According to WC, the (100) Cu5Mg surface (C2/m) (11.6 Å thick) has a near-Fermi-level density of states (DOS, window half-width ≈ 0.2 eV) of 0.352 states/eV per atom. According to HISS, the (001) PdRu5Zr6 surface (Immm) (20.7 Å thick) has a calculated bandgap of 0.00 eV. At the DFT-HSE06 level, SnPb2SSe2 (Imm2) shows a calculated minimum direct band gap of 0.327 eV. According to DFT-r2SCAN, bismuth-site tin (Sn(Bi)) in BiNb5 (C2/m) (1 out of 4) has a length of lattice vector a of 4.632 Å, a b lattice parameter of 13.86 Å, a unit-cell parameter c of 3.533 Å, a mean dopant–neighbour distance over the 14 closest atoms of 3.105 Å and an atomic volume change ΔΩ/Ω0 of -0.632 %. At the DD-RSH-CAM level, Sn2AgYS4 (P2/m) shows a calculated bandgap of 1.07 eV. At the rev-vdW-DF2 level, a 2D sheet of thallium(I) oxide (Tl2O) (R-3m) (2 monolayers) shows an electron effective mass m* of 0.15 m₀. At the optB88-vdW level, a neutral O interstitial in Sr2AlNbO6 (I4/m) (40-atom cell, from the pure elements) (remark: doubtful: it includes the strain energy of another functional's geometry) shows a formation energy E_f of 1.88 eV. At the DFT-PBEsol level, a neutral Ru vacancy (next to 4 Al, 2 Co, 4 Ru and 4 Ta) in TaRu3Co2Al4 (Amm2) (40-atom cell) shows a near-Fermi-level density of states (DOS, window half-width ≈ 0.4 eV) of 0.460 states/eV per atom, a net magnetic moment of the simulation cell (spin only) of 0.000 μ_B and a maximum site-projected spin moment of 0.000 μ_B. At the DFT-HSE06 level, neutral interstitial argon (Ar(i)) in ZnBeTe2 (P-4m2) (supercell size: 32 atoms) shows a calculated largest spacing between adjacent energy levels near the Fermi level of 2.269 eV and a calculated energy separation between the highest filled and lowest empty states of 2.269 eV. At the N12 level, Cd2BaN2 (P-3m1) shows a volume per atom of 17.7 Å3/atom. At the HISS level, the (100) InZnAu4Sr surface (I-4m2) (7.1 Å thick) shows a calculated bandgap of 0.00 eV. At the DFT-r2SCAN level, GaAg2CaS4 (I-42m) shows a near-Fermi-level density of states (DOS, window half-width ≈ 0.2 eV) of 0.288 states/eV per atom. At the DFT (LDA) level, a neutral tungsten antisite on the titanium site (W(Ti)) in AlWNbTi (F-43m) (pure-element reservoirs, 32-atom supercell) (remark: doubtful: it includes the strain energy of another functional's geometry) shows a formation energy E_f of 1.35 eV. At the HSEsol level, the (111) ThCs2Cl6 surface (Fm-3m) (18.5 Å thick) shows an electron affinity χ of 1.49 eV. According to WC, the (10-10) surface of Au5Cu (P-62m) (8.5 Å film) (remark: doubtful: it includes the strain energy of another functional's geometry) has a specific surface energy of 1.20 J m-2. According to HISS, a 2D sheet of Ga3InSe4 (Cm) (layer number N = 1) has a calculated minimum direct band gap of 3.081 eV. At the vdW-DF3-opt2 level, selenium-site bromine (Br(Se)) in Hg3MgSe4 (P-43m) (1 out of 16) shows a calculated energy separation between the highest filled and lowest empty states of 0.000 eV. According to DFT-PBEsol, SnHf4C2Se (P-6m2) has a formation energy from the elements of -1.05 eV per atom. At the DFT-HSE06 level, HgBa2AsSb (P2_1/m) shows a closest atom–atom distance of 2.570 Å. According to DFT-r2SCAN, the (11-20) HgCdSeTe surface (R3m) (4.5 Å thick) has a calculated bandgap of 1.77 eV. At the DFT-PBEsol level, a neutral gallium vacancy (V(Ga)) (site 2 of 3) in Al2Ga8Zn (P4/mmm) (pure-element reservoirs, 33-atom supercell) (remark: doubtful) shows a formation energy E_f of 0.40 eV. According to vdW-DF2, LiF2H (R-3m) has a volume per atom of 9.0 Å3/atom. At the r²SCAN+rVV10 level, Mn substituting for Ti in TiNi7 (Fm-3m) (1 in 4) shows a near-Fermi-level density of states (DOS, window half-width ≈ 0.4 eV) of 0.969 states/eV per atom, a spin polarization P close to the Fermi level of -62.28 %, a net magnetic moment of the simulation cell (spin only) of 17.6 μ_B and a maximum site-projected spin moment of 3.730 μ_B. According to r²SCAN+rVV10, a neutral Te-on-S antisite (site 2 of 3) in Pb2Cd2S3Te (Pm) (32-atom cell, from the pure elements) has a formation energy E_f of 0.75 eV. At the HISS level, tin-site silicon (Si(Sn)) in strontium orthostannate (Sr2SnO4) (P4_2/ncm) (1 out of 4) shows a calculated largest spacing between adjacent energy levels near the Fermi level of 5.652 eV and a calculated energy separation between the highest filled and lowest empty states of 5.652 eV. As measured, undoped Sr2SnO4 (Cmce) has an optical gap of 4.6 eV (roughly, at an unstated temperature, by optical absorption). At the DFT-PBEsol level, Cu3AgTi2 (P3m1) shows a formation energy from the elements of 0.11 eV per atom. According to rVV10, a 2D sheet of strontium iodide (SrI2) (R-3m) (2 monolayers) has a calculated minimum direct band gap of 4.039 eV. At the MACE-MPA-0 (machine-learned potential) level, Pu4SeS3 (Pm-3m) shows a bulk modulus K of 75 GPa. According to DFT-r2SCAN, a neutral nitrogen vacancy (V(N)) in In5N2PAs2 (Imm2) (pure-element reservoirs, 30-atom supercell) has a formation energy E_f of 1.14 eV. According to DFT-r2SCAN, zirconium-site niobium (Nb(Zr)) in cubic zirconium carbide (1 out of 16) has a length of lattice vector a of 4.695 Å, a mean dopant–neighbour distance over the 6 closest atoms of 2.298 Å and an atomic volume change ΔΩ/Ω0 of -1.023 %. At the DFT-HSE06 level, Cs2InCl5 (I4mm) shows a formation energy from the elements of -1.72 eV per atom. At the BEEF-vdW level, potassium μ-oxo-bis(pentachlororuthenate(IV)) (K4Ru2OCl10) (I4/mmm) (remark: doubtful) shows a calculated largest spacing between adjacent energy levels near the Fermi level of 1.080 eV.